First-principles data

| formula | symmetry | case | theory | calculated Eg [eV] | experimental value |
|---|---|---|---|---|---|
| monoclinic Ca2TiGeO6 | #14 | - | HSE06 | 4.58 | - |
| rhombohedral AuGeTe2 | #166 | - | r²SCAN | 0.00 | - |
| rhombohedral CaSnN2 | #166 | start: r²SCAN | GW (G0W0 from r²SCAN) | 2.83 | band gap 2.3 eV (UV-vis diffuse reflectance) |
| orthorhombic Na3PS4 | #31 | - | DD-RSH-CAM | 5.57 | Na3PS4 (P-421c): band gap 4.05 eV (powder, UV-vis diffuse reflectance) |
| tetragonal K2SnF6 | #136 | - | HSE06 | 7.85 | - |
| orthorhombic SbOI | #64 | - | HSE06 with spin-orbit coupling | 1.94 | - |
| rhombohedral K3AuSe2 | #167 | - | HSE06 | 3.14 | - |
| orthorhombic CrOCl | #59 | - | r²SCAN+U+rVV10 | 1.87 | band gap 2.8 eV (bulk) |
| orthorhombic K2TeSe2 | #36 | - | r²SCAN+rVV10 | 0.88 | - |
| rhombohedral BAsF6 | #148 | - | r²SCAN | 5.08 | - |
| rhombohedral TlPaO4 | #166 | - | HSE06 | 2.84 | - |
| α-Ca3Al2N4 | - | - | HSE06 | 3.42 | - |